## CaLi5 in P6/mmm
DFT (PBE) results
remark: without LO-TO splitting
maximum zone-center phonon frequency (no LO-TO splitting): 369 cm⁻¹

## HfSnO4 in P21/m
DFT (PBEsol) results
remark: doubtful
m_h* (harmonic average over directions): 4.121 m₀

## ordered In₀.₇₅Ga₀.₂₅N in P4̄3m, no. 215
r2SCAN+rVV10 results
isotropic shear modulus μ (Hill approximation): 62.32 GPa
Hill-averaged Young's modulus: 165.6 GPa
C11: 204.2 GPa
C12: 139.1 GPa
C44: 96.04 GPa

## antiperovskite Cr₃GaN in Pm3̄m, no. 221, +2% (001) biaxial strain, out-of-plane dimension fixed
DFT (PBEsol) results
electronic DOS in a window of about ±0.2 eV centered on the Fermi energy: 1.056 states/eV per atom
strain energy per atom: 16.05 meV atom⁻¹
average in-plane normal stress (+ tensile, − compressive): 11.48 GPa

## WSe2 in P63/mmc, on the lattice of WS2
rev-vdW-DF2 results
C33: 169.9 GPa
C44: 51.14 GPa
Poisson's ratio (Voigt–Reuss–Hill average): 0.231
measured: WSe2 (2H, P63/mmc): C33 = 52.1 GPa (few layers, 300 K, Raman spectroscopy with linear chain analysis), C44 = 18.6 GPa (few layers, 300 K, Raman spectroscopy with linear chain analysis)

## Li₄H₄SeSO₁₀ in P1, no. 1, -1% strain applied along the [100] axis
DFT (PBEsol) results
unit-cell edge length a: 4.805 Å
cell parameter along the b axis: 5.552 Å
lattice parameter c: 8.333 Å
calculated density: 2.363 g cm⁻³
average nearest-neighbor distance ⟨d_NN⟩: 1.470 Å
minimum first-shell distance around Li: 1.914 Å

## CaZrO₂I₂ in P4mm, no. 99, under 1 GPa
PBE+D3(BJ) results
remark: doubtful
m_h* (harmonic average over directions): 0.691 m₀

## ordered Ta₀.₂Nb₀.₈N in P6̄m2, no. 187, ε_biax = +1.5% in the (0001) plane
PET-OMat-S (machine-learned potential) results
strain energy per atom: 10.65 meV atom⁻¹
average in-plane normal stress (+ tensile, − compressive): 9.980 GPa

## δ-MoN in P6₃mc, no. 186
BLYP results
electronic DOS in a window of about ±0.4 eV centered on the Fermi energy: 0.420 states/eV per atom

## Na3Cl2Br in P-6m2, +3% biaxial strain in the (0001) plane
PW91 results
strain energy per atom: 6.655 meV atom⁻¹
average in-plane normal stress (+ tensile, − compressive): 1.407 GPa

## InGaAl₂As₂Sb₂ in Pm, no. 6, ε_biax = -1.2% in the (001) plane
r2SCAN meta-GGA results
strain energy per atom: 3.107 meV atom⁻¹
average in-plane normal stress (+ tensile, − compressive): -1.514 GPa

## Ge₂SiN₄ in Cc, no. 9, ε_biax = -0.5% in the (001) plane
PET-OMat-S (machine-learned potential) results
cell volume per atom: 11 Å^3/atom

## Hf₂PtNiSn₂ in R3m, no. 160
MACE-MPA-0 (machine-learned potential) results
remark: without LO-TO splitting
maximum zone-center phonon frequency (no LO-TO splitting): 215 cm⁻¹

## wurtzite HgSe, constrained to the CdSe lattice
SevenNet-0 (machine-learned potential) results
remark: without LO-TO splitting
maximum zone-center phonon frequency (no LO-TO splitting): 166 cm⁻¹
measured: unstrained HgSe (F-43m): highest zone-centre phonon = 132 cm⁻¹ (far-infrared reflectivity)

## CsTlBr₂ in P3̄m1, no. 164
DFT (PBEsol) results
bulk modulus B: 16 GPa

## NbZr₂CN₂ in P3m1, no. 156
PET-OMat-S (machine-learned potential) results
formation energy per atom: -1.3 eV/atom

## ordered MoS₀.₂₅Se₁.₇₅ in Cm, no. 8, under 2 GPa
GFN1-xTB (tight binding) results
effective mass of electrons: 0.94 m₀

## CaGa₄O₇ in C2/c, no. 15, ε_biax = -1% in the (001) plane
GFN1-xTB (tight binding) results
strain energy per atom: 1.252 meV atom⁻¹
average in-plane normal stress (+ tensile, − compressive): -1.536 GPa

## SnSi₅ in P3m1, no. 156, under +3.6% shear between [0001] and [112̄0]
GFN1-xTB (tight binding) results
strain energy per atom: 2.905 meV atom⁻¹
τ_shear: 1.105 GPa

## RuIrSi4 in P4/mmm
PET-OMat-S (machine-learned potential) results
bulk modulus B: 173 GPa

## InAlO₃ in P6₃/mmc, no. 194, constrained to the InGaO₃ lattice
DFT (PBE) results
bulk modulus B: 136 GPa

## CsGeI₂Br in Pmmm, no. 47, under 2 GPa
HSEsol results
calculated lowest direct band-gap energy E_dir: 2.177 eV

## Cd₄ZnSeS₄ in Cm, no. 8, +2.4% strain applied along the [010] axis
HSE06@PBE results
calculated lowest direct band-gap energy E_dir: 2.014 eV

## Mg2Cd2Se3Te in P3m1
r2SCAN meta-GGA results
formation energy per atom: -1.0 eV/atom

## La₂TiInO₆ in P4/mmm, no. 123
MACE-MPA-0 (machine-learned potential) results
cell volume per atom: 13 Å^3/atom

## ordered Ge₀.₂₅Si₀.₇₅ in Cm, no. 8, +1% strain applied along the [100] axis
SevenNet-l3i5 (machine-learned potential) results
strain energy per atom: 0.767 meV atom⁻¹
σ_uniaxial (tensile > 0): 1.157 GPa

## WReO₆ in P4/mmm, no. 123, under 6 GPa
DFT (PBE) results
N(E_F): 0.168 states/eV per atom

## gallite (CuGaS₂)
DFT (PBE) results
calculated density: 4.213 g cm⁻³
average nearest-neighbor distance ⟨d_NN⟩: 2.324 Å
unit-cell edge length a: 5.395 Å
lattice parameter c: 10.69 Å
mean distance between the sulfur site and the 4 closest atoms: 2.329 Å
measured: density = 4.29 g/cm³ (chalcopyrite), a = 5.347 Å

## Ca₂NbSnO₆ in I4/m, no. 87
DFT (PBEsol) results
formation energy per atom: -2.6 eV/atom

## Mo₂AlC MAX phase in P6₃/mmc, no. 194
DFT (PBEsol) results
remark: doubtful: it includes the strain energy of another functional's geometry
formation energy per atom: -0.2 eV/atom

## NbW₃ in Fm3̄m, no. 225
SevenNet-l3i5 (machine-learned potential) results
bulk modulus B: 306 GPa

## Sc₄YN₅ in C2/m, no. 12
r2SCAN meta-GGA results
cell volume per atom: 12 Å^3/atom